Simulation summary

MgAs₂ (I4₁22)
functional: r2SCAN+rVV10
volume: 23.9 Å³/atom

hexagonal ZIS (P3̄m1)
functional: r2SCAN+rVV10
volume: 23.1 Å³/atom
experimental value: volume = 22.63 Å³/atom (diffraction)

Ti₄AlSiN₂ (Pmmn)
functional: r²SCAN
volume: 12.6 Å³/atom

CaBi₂O₄ (P1̄)
functional: r²SCAN
volume: 17.3 Å³/atom

MnFeRu₂Ga₂ (P3̄m1)
functional: r²SCAN
volume: 13.4 Å³/atom

kesterite-type copper zinc germanium sulfide
functional: HSE06
volume: 18.9 Å³/atom

strontium aluminate (C2)
functional: r2SCAN+rVV10
volume: 13.6 Å³/atom
experimental value: SrAl2O4 (P21): volume = 13.71 Å³/atom (diffraction)

CaPd₆AgN (F4̄3m)
functional: r²SCAN
volume: 15.2 Å³/atom

Mg2TiCl6 (P-31m)
functional: r2SCAN+U+rVV10
volume: 22.5 Å³/atom

LaNb₃O₈ (Pmma)
functional: r²SCAN
volume: 13.2 Å³/atom

NaMn₂Ge₂ (I4/mmm)
functional: revTPSS
volume: 17.2 Å³/atom

LiBeP (P6₃mc)
functional: HSE06
volume: 11.8 Å³/atom
experimental value: LiBeP (P4/nmm): volume = 13.15 Å³/atom (diffraction)

Sr4Zr3O10 (Pbca)
functional: r²SCAN
volume: 14.5 Å³/atom

roquesite (copper indium sulfide)
functional: HSE06
volume: 21.5 Å³/atom
experimental value: volume = 21.04 Å³/atom (diffraction)

Ag2TaNbS4 (P-6m2)
functional: HSE06
volume: 18.9 Å³/atom

Sm2O2(O2) (P-3m1)
functional: r²SCAN
volume: 14.7 Å³/atom

GaTeBr (Pnnm)
functional: HSE06+D3
volume: 29.7 Å³/atom

Pb4Se3S (Pm-3m)
functional: r2SCAN+rVV10
volume: 28.3 Å³/atom

Cs₂CdSiSe₄ (Fddd)
functional: r2SCAN+rVV10
volume: 34.5 Å³/atom

SrLaZnGaSbAsO₂ (R3m)
functional: r2SCAN+rVV10
volume: 21.7 Å³/atom

Tb₁₈CuAl₅ (P6̄2m)
functional: r²SCAN
volume: 26.6 Å³/atom

Zn₂SnSiAs₄ (I4̄)
functional: r²SCAN
volume: 23.3 Å³/atom

LaAsO (C2/m)
functional: r²SCAN
volume: 21.1 Å³/atom

AgPbBi₃Te₃ (Pm3̄m)
functional: r2SCAN+rVV10
volume: 31.3 Å³/atom

(NO₂)B₂F₇ (C2/c)
functional: r2SCAN+rVV10
volume: 11.9 Å³/atom

Li3PtGe2 (I41/amd)
functional: GGA-PBEsol
volume: 13.9 Å³/atom

TlAl₃Te₅ (P2₁)
functional: r²SCAN
volume: 34.6 Å³/atom

calcium niobium oxynitride (Pmc2₁)
functional: r²SCAN
volume: 12.4 Å³/atom

arsenic(III) sulfide (P6₃cm)
functional: r2SCAN+rVV10
volume: 25.6 Å³/atom
experimental value: As2S3 (P21/c): volume = 23.38 Å³/atom (diffraction)

HfMn₂Si₂ (I4/mmm)
functional: r²SCAN
volume: 14.2 Å³/atom

InSnSbS₅ (Pnma), without spin polarization
functional: r2SCAN+rVV10
volume: 24.8 Å³/atom

Ga₃AlTeSe₃ (P3m1)
functional: r2SCAN+D4
volume: 26.2 Å³/atom